Simulation summary

Si3Ge3N8 (No. 166), lattice parameters set to Zr3Si3N8 values / r2SCAN (remark: without LO-TO splitting) / top optical phonon: 715 cm⁻¹
ZrRuNiZn (Pmmm) / rSCAN / energy of formation: -0.4 eV per atom
Cu2AgMo (No. 25) / LDA / energy of formation: 0.4 eV per atom
NaRbSe (No. 129) / PET-OMat-S (machine-learned potential) / bulk modulus: 18 GPa
gamma-Ca2SiO4 (Pnma) / B1WC / calculated smallest direct gap: 5.897 eV
ThCdK2S4 (No. 10) / HSE06 / mean electron mass: 0.70 electron masses
Tl4CdSb4Te (No. 160) / PET-MAD-S 1.6 (machine-learned potential) (remark: without LO-TO splitting) / top optical phonon: 163 cm⁻¹
CdPSeS2 (No. 12) / r2SCAN+D3(BJ) / volume: 23 Å³ per atom
ScErO2 (No. 166) / WC / net moment: 0.7 μB per atom
Fe2CrCSn (No. 123), +1.5% strain applied along the [001] axis / mBEEF / calculated band gap: 0.0 eV
PbGe4 (No. 160) / PET-OMat-S (machine-learned potential) / energy of formation: 0.2 eV per atom
HgSnCs2Br6 (No. 148), +3.6% (0001) biaxial strain, out-of-plane dimension fixed / SCAN / calculated smallest direct gap: 1.252 eV
V (Im-3m), +1.5% uniaxial strain along [111] / BLYP / mean Fermi velocity: 3.704 10⁵ m/s / Drude plasma energy (mean over directions): 7.928 eV / Drude plasma energy (in the basal plane): 7.899 eV / Drude plasma energy (along c): 7.986 eV / resistivity times mean free path, ρλ (mean over directions): 3.517 10⁻¹⁶ Ω m² / resistivity times mean free path, ρλ (in the basal plane): 3.574 10⁻¹⁶ Ω m² [expt.: unstrained V (Im-3m): plasma energy = 4.92 eV (from infrared Drude fit, optical), plasma energy = 4.9 eV (295 K, Drude fit)]
WTa2Si6 (No. 21) / optB88-vdW / energy of formation: -0.2 eV per atom
TlRh2CaGe (No. 107), under 5 GPa pressure / optB86b-vdW / density of states within about 0.2 eV of the Fermi level: 0.400 states/eV per atom
AlFeMn (No. 42) / PBEsol (remark: doubtful: the cell and its end members may not have kept one structure) / energy of mixing from Mn2Al and Fe2Al in the I4/mmm structure: 24.05 meV/atom
Ga2MgTe4 (No. 111) / PBEsol / shear modulus (Hill average): 14.83 GPa / Young's modulus (Hill average): 38.49 GPa / elastic constant C11: 49.57 GPa / elastic constant C12: 34.97 GPa / elastic constant C13: 21.66 GPa
TiAg2Au (I4/mmm) / HSEsol / volume: 17 Å³ per atom
MnCrCaP2 (No. 119), +3% equibiaxial strain in (100) / PBEsol / volume: 15 Å³ per atom
GaZn2La3 (No. 123), +0.75% equibiaxial strain in (100) / HSE06 (remark: without LO-TO splitting) / top optical phonon: 118 cm⁻¹
Mg2BrI3 (Pm) / r2SCAN+rVV10 (remark: doubtful) / mean electron mass: 0.55 electron masses
Zn2Pt3V (No. 123) / HSEsol / lowest optical phonon at the zone centre (negative if imaginary): 60.37 cm⁻¹
TiZrN2O (No. 12) / HSE06 / calculated band gap: 1.6 eV
CdNaRbTe2 (No. 119) / r2SCAN+D4 / mean electron mass: 0.19 electron masses
Al4B2As3Sb3 (No. 156) / PET-OMat-S (machine-learned potential) / shear modulus (Hill average): 27.18 GPa / Young's modulus (Hill average): 71.01 GPa / elastic constant C11: 85.69 GPa / elastic constant C12: 40.90 GPa / elastic constant C13: 41.90 GPa / elastic constant C33: 142.5 GPa
Si5Ge3Sn2 (R3m) / PBEsol / bulk modulus: 69 GPa
GaZnN2 (No. 115) / PBEsol / volume: 11 Å³ per atom
Ba2La2O2SeS2 (C2/m) / LDA / volume: 25 Å³ per atom
IrCdRbBr4Cl2 (No. 5) / BLYP / energy of formation: -1.0 eV per atom
Ni2IrGe4 (No. 166) / HSE06 / energy of formation: -0.3 eV per atom
CuS (P63mc) / PET-OMat-S (machine-learned potential) / lowest optical phonon at the zone centre (negative if imaginary): 22.02 cm⁻¹
GaCoRuZr (No. 216) / PBEsol / lattice constant a: 6.108 Å / density: 9.355 g/cm³ / mean distance to the nearest neighbour: 2.645 Å